First-principles data

Ta3AlC2 in P63/mmc by PBEsol with the coupling to phonons → electronic specific heat coefficient γ 1.10 mJ/(mol K²)
LiMg2N4Tc in Pmn21 by r2SCAN → net magnetization 0.00 μ_B/atom
CsZnInTe3 in Amm2 by r2SCAN → average volume per atom 38.2 Å³/atom
Hg7O36Sr5Ti12 in P-1 by HSE06 → calculated band gap E_g 3.28 eV
As2Ru2Yb in I4/mmm by r2SCAN → room-temperature resistivity 16.9 μΩ-cm
lead(II) fluoride in P63mc by PBEsol → net magnetization 0.00 μ_B/atom
NaLi2(BF4)3 in Cmcm by r2SCAN → average volume per atom 10.9 Å³/atom
IrSb2 in P21/c by r2SCAN → calculated band gap E_g 0.56 eV [expt.: band gap = 0.98 eV (polycrystal, from high-temperature transport measurements)]
ThPdBi in F-43m by r2SCAN+rVV10 → calculated band gap E_g 0.00 eV
BCl4Li in I-4 by r2SCAN+rVV10 → calculated density 2.00 g/cm³, energy relative to the most stable decomposition products 31 meV atom⁻¹, cohesive energy 3.65 eV/atom
sodium hydrogen selenide in P21/m by r2SCAN+rVV10 → dn_avg/dP 24.47 10⁻³ per GPa, highest photoelastic stress coefficient 79.9 per TPa, maximum M_2 (longitudinal acoustic mode) 24.93 10⁻¹⁵ s³/kg, maximum Brillouin figure of merit n⁷p²/(ρv) 543.1 10⁻⁹ m² s/kg
Ge3K2O7 in C2/c by r2SCAN → electronic dielectric permittivity ε_el (r2SCAN meta-GGA) 2.69